DFT results

At the SevenNet-0+D3(BJ) (machine-learned potential) level, chalcopyrite CuBSe₂ shows an average volume per atom of 16.6 Å3/atom. According to GGA-PBEsol, InBi (space group P4/nmm) has an average volume per atom of 29.2 Å3/atom. Measurements on it find a volume of 29.88 Å³/atom (diffraction). According to r2SCAN meta-GGA, FeRuAlP (space group Pmm2) (1 + 1 superlattice) (remark: doubtful) has an average volume per atom of 13.3 Å3/atom. At the HSE06 hybrid DFT level, orthorhombic Mo₂NbZrSi₂ (space group Pmn2₁, no. 31) shows an average volume per atom of 15.9 Å3/atom.